Computed values

Formula	Symmetry	Case	experimental value	Method	Remark	Calculated VBM–CBM gap [eV]
(001) Al2AuMg8 surface	Immm	thickness t = 7.1 Å	-	HSE	-	0.00
Y2PdAg	P4/mmm	-	-	r2SCAN+rVV10	-	0.00
AlMgY	-	thin (10-10)-oriented layer, thickness ~9 Å, Sc replacing the outermost Y atoms	-	HSE	-	0.00
Fe4GaAl5	P4/mmm	(110) surface, 6.2 Å film	-	r²SCAN	-	0.00
Sb2SeTe2	P-1	-	Sb2SeTe2 (alloy, R-3m): band gap = 0.38 eV (4.2 K, infrared transmission)	r2SCAN+D3(BJ)	-	0.28
MgHf2Ni2	-	(100) film, about 7 Å thick (on the ordered crystal's own axes), with Sc for the outermost Hf	-	OFR2	-	0.00
(100) ordered Hg0.2Zn0.8Te surface	I-4m2	thickness t = 4.4 Å	-	HSEsol	-	2.54
GePtZr2	P2_1/m	-	-	HISS+SOC	-	0.00
(010) Ga2HgSe2 surface	C2/m	thickness t = 3.7 Å	-	GW (G₀W₀@r2SCAN)	-	3.09
Br3CaCd2Sb	P4/mmm	-	-	GGA-PBEsol	-	0.00
Sc5SnTe5	C2/m	-	-	HSE	-	0.00
Tl2ReCl2Br4	C2/m	(001) surface, 17.7 Å film	-	HSE	not the ground state	2.42
(001) Pt2TiZn2 surface	C2/m	thickness t = 13.3 Å	-	GGA-PBEsol	-	0.00
Fe3As	P63/mmc	(10-10) surface, 8.7 Å film	-	PBEsol+SOC	-	0.00
LiEuO2	Pnma	(100) surface, 5.6 Å film	-	HSE	doubtful	3.53
(11-20) HgMg2S4Zn surface	P3m1	thickness t = 4.0 Å	-	HSEsol	-	3.50